First-principles data

Task: estimate the r2SCAN result for Zr3Pt (Pm-3n, no. 223) (remark: doubtful).
Answer: electron-phonon interaction constant lambda 1.179 and electronic mean free path at room temperature 1.306 nm

Q: What does PBEsol give for ZrNbTi2N4 (Pmm2) (on the lattice of ZrNbW2N4)?
A: The electron-phonon interaction constant lambda is 0.618 and the electronic mean free path at room temperature is 3.313 nm.

In experiments on Ti3Ir (Pm-3n), the electron–phonon coupling constant is 0.65 (polycrystal, by McMillan's formula, inverted McMillan formula from Tc and the Debye temperature).
Task: estimate the r2SCAN result for Ti3Ir (Cmcm, no. 63).
Answer: electron-phonon interaction constant lambda 0.383 and electronic mean free path at room temperature 5.235 nm

Q: What does PBEsol give for LiPdP (F-43m, no. 216) (on the lattice of CuPdP)?
A: The electron-phonon interaction constant lambda is 0.666 and the electronic mean free path at room temperature is 5.210 nm.

Q: What does r2SCAN give for ScPtNiCu (Pmmm, no. 47)?
A: The electron-phonon interaction constant lambda is 0.120 and the electronic mean free path at room temperature is 27.06 nm.

Task: estimate the r2SCAN result for TaHfMo2P4 (Amm2, no. 38).
Answer: electron-phonon interaction constant lambda 0.186 and electronic mean free path at room temperature 10.44 nm

Task: estimate the r2SCAN result for Hf2LiGa (Fm-3m, no. 225).
Answer: electron-phonon interaction constant lambda 0.263 and electronic mean free path at room temperature 6.821 nm

Task: estimate the PBEsol result for TiRuRhIn (F-43m, no. 216) (remark: doubtful).
Answer: electron-phonon interaction constant lambda 0.048 and electronic mean free path at room temperature 44.85 nm

Task: estimate the r2SCAN result for TiRh7 (Fm-3m, no. 225).
Answer: electron-phonon interaction constant lambda 0.381 and electronic mean free path at room temperature 7.492 nm

Q: What does r2SCAN give for SrMgPt2Ga4 (Amm2)?
A: The electron-phonon interaction constant lambda is 0.500 and the electronic mean free path at room temperature is 7.046 nm.

Q: What does r2SCAN give for AgAl4 (C2/m, no. 12)?
A: The electron-phonon interaction constant lambda is 0.434 and the electronic mean free path at room temperature is 14.61 nm.

Task: estimate the PBEsol result for Ti2HfSn (Cmcm, no. 63) (on the lattice of Ti2TaSn).
Answer: electron-phonon interaction constant lambda 0.338 and electronic mean free path at room temperature 4.730 nm